| crystal | symmetry | system | expt. | functional | remark | result |
|---|---|---|---|---|---|---|
| MnIn2S2Se2 | #1 | - | - | TASK | - | maximum local spin moment 4.456 Bohr magnetons |
| magnesium gadolinium oxide (MgGd3O) | #221 | - | - | DFT (PBEsol) | not the ground state | elastic tensor component C44 43.33 GPa; maximum local spin moment 6.959 Bohr magnetons; isotropic Poisson ratio (VRH) 0.244; polycrystalline longitudinal sound velocity 4.037 km s⁻¹; shear sound speed (polycrystalline) 2.347 km s⁻¹; Debye temperature (elastic) 275.0 K |
| YC2 | C2/m | - | - | DFT (r2SCAN) | - | mean density of states in a window of roughly ±0.2 eV centred on EF 0.095 states/eV per atom; unscreened plasma energy averaged over polarisation directions 3.079 eV; ρ0λ averaged over transport directions 40.17 10⁻¹⁶ Ω m² |
| MgPtCuIn intermetallic | #216 | - | - | PET-OMAD-S (machine-learned potential) | - | shear modulus (VRH average) 26.19 GPa; E_VRH 72.99 GPa; elastic tensor component C11 120.2 GPa; elastic tensor component C12 111.4 GPa; elastic tensor component C44 67.55 GPa; isotropic Poisson ratio (VRH) 0.394 |
| B31 NiSi | - | (001)-plane biaxial strain: +1.5% | unstrained NiSi (Pnma): band gap = 0 eV (a metal, no gap) | hybrid DFT (HSE06) | - | calculated E_gap 0.0 eV |
| RbKTl2Cl4 | P2/m | - | - | DFT (PBEsol) | - | shear modulus (VRH average) 8.40 GPa; E_VRH 22.14 GPa; isotropic Poisson ratio (VRH) 0.317; polycrystalline longitudinal sound velocity 2.690 km s⁻¹; shear sound speed (polycrystalline) 1.392 km s⁻¹; Debye temperature (elastic) 145.7 K |
| Y4CuZn intermetallic | #123 | - | - | MACE-MPA-0 (machine-learned potential) | - | shear modulus (VRH average) 26.28 GPa; E_VRH 67.35 GPa; elastic tensor component C11 86.76 GPa; elastic tensor component C12 33.48 GPa; elastic tensor component C13 38.80 GPa; elastic tensor component C33 67.95 GPa |
| La2AsTe | #166 | - | - | DFT (PBEsol) | - | elastic tensor component C13 52.48 GPa; elastic tensor component C33 94.18 GPa; elastic tensor component C44 55.44 GPa; isotropic Poisson ratio (VRH) 0.272; polycrystalline longitudinal sound velocity 4.170 km s⁻¹; shear sound speed (polycrystalline) 2.333 km s⁻¹ |